DFT results

bcc In(001) slab, thickness t = 13.3 Å by r2SCAN → vacuum work function 3.9 eV; vs lab value: In (I4/mmm): work function = 4.12 eV
Al4 Cu1 Ru1(112̄0) slab (R3̄m, no. 166), thickness t = 6.1 Å by r2SCAN → vacuum work function 4.4 eV
Co4 Hf1 Si4 Zr1(010) slab (C2/m, no. 12), thickness t = 3.7 Å by r2SCAN → vacuum work function 4.7 eV
Ti2IrNiSi2 (Pmn21), (100) surface, 7.4 Å film by PBEsol → vacuum work function 4.6 eV
AlB2-type CaGa₂(112̄0) slab, thickness t = 4.3 Å by PBE → vacuum work function 3.4 eV
Al2 Co1 Ni1(100) slab (P2₁, no. 4), thickness t = 9.1 Å by optB88-vdW → vacuum work function 4.5 eV
MoAlB MAB phase(001) slab, thickness t = 9.3 Å by PBE → vacuum work function 4.3 eV
Co1 Fe1(100) slab (Cmmm, no. 65), thickness t = 6.9 Å by PBE → vacuum work function 3.3 eV
C1 Hf1 N2 Ti2(110) slab (I4/mmm, no. 139), thickness t = 6.6 Å by PBE → vacuum work function 3.0 eV
B20 MnSi (P213), (001) surface, 9.0 Å film by LDA → vacuum work function 4.3 eV
NbSe2 (P63/mmc), sheet, 2 layers by PBEsol → vacuum work function 5.6 eV; vs lab value: NbSe2 (P63/mmc): work function = 5.9 eV
TaWMo2 (Fm-3m), (110) surface, 4.5 Å film by PBE → vacuum work function 4.6 eV
As3 Bi1 Ni4(100) slab (Imm2, no. 44), thickness t = 7.3 Å by r2SCAN → vacuum work function 4.8 eV
Hf1 N2 Zr1(001) slab (I4₁/amd, no. 141), thickness t = 9.1 Å by PBE → vacuum work function 2.1 eV
Bi2 Se3, neutral point defect v_Bi in a sheet, simulation box of 35 atoms by PBEsol+D3(BJ) (remark: doubtful) → vacuum work function 6.0 eV
Mo1 Ni1, thin film exposing the (101) face, t_film ≈ 11 Å, surface ∥ parent {111}_cubic by PBEsol → vacuum work function 5.0 eV
AlNbN2 (R-3m), (11-20) surface, 8.7 Å film by PBEsol → vacuum work function 3.6 eV
Au1 Pt1 Sn8, thin film exposing the (010) face, about 12 Å thick, orientation given in the ordered crystal's axes, with lead in place of the outermost tin by PBE → vacuum work function 3.6 eV
Ga, thin film exposing the (0001) face, around 12 Å in thickness by vdW-DF2 → vacuum work function 4.5 eV
Co1 Fe3(010) slab (Cmmm, no. 65), thickness t = 4.0 Å by LDA → vacuum work function 5.1 eV
Hf2TiN3 (Immm), (001) surface, 4.7 Å film by PBEsol → vacuum work function 3.7 eV
Ir1 Ru1(101̄0) slab (P3̄m1, no. 164), thickness t = 7.0 Å by PBE → vacuum work function 4.8 eV
Co2 Sn1 V1(110) slab (Fm3̄m, no. 225), thickness t = 4.3 Å by RPBE (remark: doubtful) → vacuum work function 4.4 eV
Si1 Zr2(101) slab (I4/mcm, no. 140), thickness t = 4.1 Å by PBE → vacuum work function 3.4 eV
Co, thin film exposing the (0001) face, approximately 8 Å thick, with Ni on the outermost Co sites by PBE → vacuum work function 4.9 eV
Se8 Sn3 Ta1 (C2/m, no. 12), 2D form, 2-layer-thick film by LDA → vacuum work function 5.7 eV
C3 Hf1 Ti2(101̄0) slab (P3̄m1, no. 164), thickness t = 10.9 Å by PBE → vacuum work function 4.0 eV
Al2 Ru1, thin film exposing the (101̄0) face, t_film ≈ 15 Å, surface ∥ parent {211}_cubic by PBE → vacuum work function 4.3 eV
Co1 Ni2 Pt2(010) slab (Imm2, no. 44), thickness t = 5.4 Å by PBEsol → vacuum work function 5.2 eV
Be2 Ca1 Ge2(100) slab (P4/nmm, no. 129), thickness t = 8.1 Å by LDA → vacuum work function 4.3 eV
La1 P2 Ru2(101) slab (I4/mmm, no. 139), thickness t = 11.3 Å by PBEsol → vacuum work function 4.7 eV
Ge2 Ir1 Pt1(100) slab (Pmn2₁, no. 31), thickness t = 3.7 Å by r2SCAN → vacuum work function 4.9 eV